{"compound": "Ca₆AsP₂I₃", "space_group": "C2/m, no. 12", "method": "DFT-PBEsol", "average bond length from P to its 6 closest atoms [Å]": 2.828, "average bond length from As to its 6 closest atoms [Å]": 2.880}
{"compound": "wurtzite cadmium(II) sulfide", "space_group": "P6₃mc, no. 186", "measured": "a = 4.136, c = 6.714 Å, density 4.82 g/cm³ (300 K)", "method": "DFT-PBEsol", "lattice parameter along the a axis [Å]": 4.130, "unit cell dimension c [Å]": 6.721, "theoretical density [g cm⁻³]": 4.832, "⟨dNN⟩ [Å]": 2.525, "shortest bond length from S to its first coordination sphere [Å]": 2.525, "longest S–X distance (X = first-shell neighbor) [Å]": 2.530}
{"compound": "rhombohedral barium titanium oxide", "system": "under uniaxial strain of +1.5% in the [0001] direction", "method": "DFT (LDA)", "strain energy [meV atom⁻¹]": 2.092, "uniaxial stress σ (positive in tension) [GPa]": 3.873}
{"compound": "In₂GaN₃", "space_group": "P3̄m1, no. 164", "system": "(0001) biaxial strain, ε = +1%", "method": "DFT-PBEsol", "remark": "without LO-TO splitting", "highest phonon wavenumber at q = 0 (without LO–TO splitting) [1/cm]": 546}
{"compound": "K₂HI", "space_group": "P4/mmm, no. 123", "method": "AM05", "remark": "doubtful: the cell and its end members may not have kept one structure", "energy of mixing ΔE_mix (reference states: KI and KH, both in space group Fm3̄m) [meV atom⁻¹]": 117.7}
{"compound": "W₅Mo₃", "space_group": "R32, no. 155", "method": "PET-OMat-S (machine-learned potential)", "elastic stiffness coefficient c44 [GPa]": 150.4, "isotropic Poisson ratio (VRH)": 0.306, "polycrystalline longitudinal sound velocity [km/s]": 5.196, "isotropic aggregate VS [km/s]": 2.745, "Debye temperature derived from elastic moduli [K]": 360.6}
{"compound": "L12 TiPd₃", "space_group": "Pm3̄m, no. 221", "method": "DFT-r2SCAN", "remark": "doubtful", "N(E) within ~0.2 eV of EF [states/eV per atom]": 0.327}
{"compound": "B1 barium sulphide", "method": "DFT-PBEsol", "isotropic Poisson ratio (VRH)": 0.265, "polycrystalline longitudinal sound velocity [km/s]": 4.277, "isotropic aggregate VS [km/s]": 2.420, "Debye temperature derived from elastic moduli [K]": 253.1}
{"compound": "GeO₂ (germanium oxide)", "space_group": "P4₂/mnm, no. 136", "system": "same cell size and shape as RuO₂", "measured": "unstrained GeO2 (rutile, P42/mnm): band gap 4.68 eV (10 K, optical absorption)", "method": "LAK", "theoretical energy band gap [eV]": 1.18}
{"compound": "CuAl3", "space_group": "Pm-3m", "method": "rev-vdW-DF2", "N(E) within ~0.2 eV of EF [states/eV per atom]": 0.344, "average electron speed at the Fermi level [10⁵ m/s]": 12.94}
{"compound": "NiAs-type cobalt arsenide", "measured": "CoAs (MnP-type orthorhombic, Pnma): bulk modulus 123 GPa (high-pressure diffraction)", "method": "DFT-PBEsol", "K0 [GPa]": 186}
{"compound": "ScGaAl2N4", "space_group": "R3m", "method": "DFT-PBEsol", "remark": "without LO-TO splitting", "highest phonon wavenumber at q = 0 (without LO–TO splitting) [1/cm]": 746}
{"compound": "Föppl-structure lithium peroxide", "system": "biaxially strained by +3% in the (112̄0) plane, cell otherwise fixed", "measured": "unstrained LiO (P63/mmc): optical gap 3.0 eV (powder, 295 K, UV/Vis diffuse reflectance)", "method": "HSE06@PBE", "theoretical direct gap Eg,dir [eV]": 4.256}
{"compound": "Ru2GeSi", "space_group": "Fm-3m", "measured": "RuSi0.5Ge0.5 (alloy, P213): band gap 0.2 eV (electrical transport)", "method": "r2SCAN+D3(BJ)", "theoretical energy band gap [eV]": 0.00}
{"compound": "GaInP2", "space_group": "P3m1", "measured": "GaInP2 (alloy, F-43m): highest zone-centre phonon 372 cm⁻¹ (infrared transmission)", "method": "DFT-PBEsol", "remark": "without LO-TO splitting", "highest phonon wavenumber at q = 0 (without LO–TO splitting) [1/cm]": 352}
{"compound": "NbMo₂Pt", "space_group": "P4₂/mmc, no. 131", "method": "PET-MAD-S 1.6 (machine-learned potential)", "elastic stiffness coefficient c44 [GPa]": 54.21, "isotropic Poisson ratio (VRH)": 0.352, "polycrystalline longitudinal sound velocity [km/s]": 4.901, "isotropic aggregate VS [km/s]": 2.342, "Debye temperature derived from elastic moduli [K]": 310.6}
{"compound": "wurtzite zinc(II) sulfide", "system": "starting prototype: wurtzite", "measured": "band gap 3.87 eV", "method": "HSEsol", "theoretical direct gap Eg,dir [eV]": 3.393}
{"compound": "lonsdaleite silicon", "system": "under uniaxial strain of +1% in the [112̄0] direction", "measured": "unstrained Si (crystalline silicon, Fd-3m): smallest direct gap 3.35 eV (E0' transition)", "method": "DFT-HSE06", "theoretical direct gap Eg,dir [eV]": 1.589}
{"compound": "Cd₃STe₂", "space_group": "I4̄m2, no. 119", "method": "PET-OMAD-S (machine-learned potential)", "atomic volume [Å^3/atom]": 30.8}
{"compound": "GaAl₂P₃", "space_group": "I4̄m2, no. 119", "method": "DFT-PBEsol", "Debye temperature derived from elastic moduli [K]": 489.4}
{"compound": "CdAs₂ (cadmium diarsenide)", "space_group": "I4₁22, no. 98", "system": "at a pressure of 1 GPa", "measured": "CdAs2 (I4122) at ambient pressure: electron mass 0.2 m_e", "method": "DFT-PBEsol", "remark": "doubtful: the gap is so narrow that the bands may be inverted", "electron effective mass m* [m_0]": 0.20}
{"compound": "HfTiSi₄", "space_group": "F222, no. 22", "method": "DFT-r2SCAN", "polycrystalline longitudinal sound velocity [km/s]": 6.863, "isotropic aggregate VS [km/s]": 4.260, "Debye temperature derived from elastic moduli [K]": 566.4}
{"compound": "CaZn₂Sb₂", "space_group": "P3̄m1, no. 164", "system": "(0001) biaxial strain, ε = -0.5%", "method": "DFT-r2SCAN", "strain energy [meV atom⁻¹]": 0.470, "average in-plane stress (σxx + σyy)/2 (tensile > 0) [GPa]": -0.610}
{"compound": "B2NAs", "space_group": "P-4m2", "system": "+1% biaxial strain in the (100) plane", "method": "DFT-r2SCAN", "unit cell dimension c [Å]": 4.322, "theoretical density [g cm⁻³]": 4.714, "⟨dNN⟩ [Å]": 1.790, "shortest bond length from N to its first coordination sphere [Å]": 1.720, "longest N–X distance (X = first-shell neighbor) [Å]": 1.739, "(100) out-of-plane strain [%]": -0.270}